First-principles data

Zr$_2$Mo$_2$Si$_3$Ge (Pm, no. 6)
functional: PBE
ρ$_{calc}$: 6.486 g/cm^3
nearest-neighbor distance averaged over all atoms: 2.597 Å
unit cell dimension a: 5.469 Å
b: 3.159 Å
c-axis lattice parameter: 7.871 Å
β (conventional cell): 90.10 °

BeCuO$_2$ (I-42d, no. 122)
functional: PBEsol
ρ$_{calc}$: 4.985 g/cm^3
nearest-neighbor distance averaged over all atoms: 1.721 Å
unit cell dimension a: 4.288 Å
c-axis lattice parameter: 7.576 Å
Cu-site bond length averaged over the 4 nearest neighbours: 1.960 Å

Heusler MnCo$_2$Si
functional: PBEsol
ρ$_{calc}$: 7.764 g/cm^3
nearest-neighbor distance averaged over all atoms: 2.407 Å
unit cell dimension a: 5.560 Å
Co-site bond length averaged over the 8 nearest neighbours: 2.407 Å
expt.: a = 5.64 Å (L2_1 Heusler, powder X-ray diffraction)

HfTiO4 (Cm)
functional: PBE
ρ$_{calc}$: 6.122 g/cm^3
nearest-neighbor distance averaged over all atoms: 1.953 Å
expt.: HfTiO4 (Pbcn): density = 7.21 g/cm³

AgSnN (P6$_3$mc, no. 186)
functional: r2SCAN
ρ$_{calc}$: 8.101 g/cm^3
nearest-neighbor distance averaged over all atoms: 2.347 Å
unit cell dimension a: 3.278 Å
c-axis lattice parameter: 10.60 Å
Ag-site bond length averaged over the 3 nearest neighbours: 2.747 Å

Ga3Al3Sb4As2 (Pmm2)
functional: r2SCAN
ρ$_{calc}$: 4.749 g/cm^3
nearest-neighbor distance averaged over all atoms: 2.576 Å
unit cell dimension a: 4.246 Å
b: 4.251 Å
c-axis lattice parameter: 17.96 Å
Sb-site bond length averaged over the 4 nearest neighbours: 2.641 Å

AuMn (Pm-3m, no. 221)
functional: PBEsol
remark: not the ground state
ρ$_{calc}$: 13.32 g/cm^3
nearest-neighbor distance averaged over all atoms: 2.732 Å
unit cell dimension a: 3.155 Å
Au-site bond length averaged over the 8 nearest neighbours: 2.732 Å
expt.: a = 3.255 Å (β, CsCl type)

Mg$_3$SeTe$_2$ (P3m1, no. 156)
functional: PBE
ρ$_{calc}$: 3.540 g/cm^3
nearest-neighbor distance averaged over all atoms: 2.703 Å
unit cell dimension a: 4.478 Å
c-axis lattice parameter: 11.00 Å
Mg-site bond length averaged over the 4 nearest neighbours: 2.747 Å